How well do first-principles methods describe C4H8GeO8 (P21/c)?

Volume: calculated: r2SCAN+rVV10 8.55 Å³/atom | measured: 9.22 Å³/atom (diffraction)